Task: estimate the DFT-PBEsol result for a neutral Al vacancy in MnNiAl2 (space group P4/mmm) (32-atom cell, from the pure elements).
Answer: formation energy E$_f$ 2.9 eV

Q: What does DFT-r2SCAN give for the barium hydride(001) surface (space group No. 62) (3.9 Å film)?
A: The ionization potential is 3.9 eV.

Task: estimate the PBE+U result for CaFeO$_6$Si$_2$ (space group No. 15).
Answer: maximum atom-resolved spin moment 3.624 μB

Q: What does DFT-PBEsol give for substitutional Nb on the Ta site (Nb$_{\mathrm{Ta}}$) in a sheet of tantalum iridium telluride (16.7% Nb) (remark: doubtful: the k-points may have missed a band edge, or a crossing of bands)?
A: The ionization potential is 4.4 eV.

Q: What does DFT-PBEsol give for the Al$_4$OsRu(110) surface (space group No. 12) (8.8 Å film)?
A: The calculated E$_{gap}$ is 0.0 eV.

Task: estimate the DFT-PBE result for a neutral Sn-on-C antisite (Sn$_{\mathrm{C}}$) (site 1 of 3) in tin carbide (space group No. 186) (48-atom cell, Sn-rich) (remark: doubtful: it includes the strain energy of another functional's geometry).
Answer: formation energy E$_f$ 5.2 eV

Task: estimate the DFT (LDA) result for a neutral Pt-on-Ni antisite (Pt$_{\mathrm{Ni}}$) in Al$_2$NiPt (space group No. 139) (32-atom cell, from the pure elements) (remark: doubtful: it includes the strain energy of another functional's geometry).
Answer: formation energy E$_f$ -0.6 eV

Q: What does EAM (force field) give for hcp gold (space group No. 194)?
A: The volume per atom is 17 Å^3/atom.
Measurements on Au (P63/mmc) find a volume of 17.77 Å³/atom (diffraction).

Q: What does DFT-PBEsol give for ordered LiFeP$_{0.5}$Sb$_{0.5}$ (space group No. 99)?
A: The spin polarisation in the vicinity of the Fermi level is -25.03 % and the maximum atom-resolved spin moment is 0.298 μB.

Q: What does DFT-r2SCAN give for the AgAu$_2$Sn(001) surface (space group No. 63) (9.8 Å film) (remark: doubtful)?
A: The near-Fermi-level density of states (DOS, window half-width ≈ 0.2 eV) is 0.320 states/eV per atom.

Task: estimate the DFT-r2SCAN result for a neutral Bi-on-Cu antisite (Bi$_{\mathrm{Cu}}$) in BiCu (space group No. 194) (32-atom cell).
Answer: near-Fermi-level density of states (DOS, window half-width ≈ 0.4 eV) 0.424 states/eV per atom

Q: What does DFT-r2SCAN give for coloradoite (mercury telluride) (remark: doubtful: the k-mesh, or the interpolation on it, may be too coarse)?
A: The isotropic shear modulus μ (Hill approximation) is 9.91 GPa, the aggregate Young's modulus Y (VRH) is 27.46 GPa, the elastic constant C$_{11}$ is 47.01 GPa, the elastic constant C$_{12}$ is 36.62 GPa, the elastic constant C$_{44}$ is 15.23 GPa and the isotropic Poisson ratio (VRH) is 0.386.
As measured, HgTe (F-43m) has a shear modulus of 14.6 GPa (290 K, Hill average from single-crystal stiffnesses), a Young's modulus of 39.4 GPa (290 K, Hill average from single-crystal stiffnesses), a C11 of 54.1 GPa (300 K), a C12 of 38.1 GPa (zincblende, 290 K), a C44 of 21.1 GPa (zinc blende, 300 K) and a Poisson's ratio of 0.344 (isotropic average of measured elastic constants).

Task: estimate the r2SCAN+D3(BJ) result for NbS$_4$W (space group No. 8).
Answer: mean interlayer distance 6.033 Å

Q: What does MACE-MPA-0 (machine-learned potential) give for TiCrH (space group Amm2)?
A: The minimum optical phonon frequency ω$_{min}$ at the Γ point (imaginary modes negative) is 158.7 cm^-1.

Task: estimate the DFT-PBEsol result for substitutional O on the F site (O$_{\mathrm{F}}$) in cesium hexafluoroplatinate(IV) (space group No. 225) (16.7% O).
Answer: total spin magnetic moment of the cell 1 μB and maximum atom-resolved spin moment 0.506 μB

Task: estimate the DFT-PBE result for the hexagonal-diamond germanium(11$\bar{2}$0) surface (4.1 Å film, hydrogen-capped).
Answer: centre-to-centre vertical distance between the film's highest and lowest atoms other than hydrogen 1.931 Å and smallest separation between two non-hydrogen atoms 2.449 Å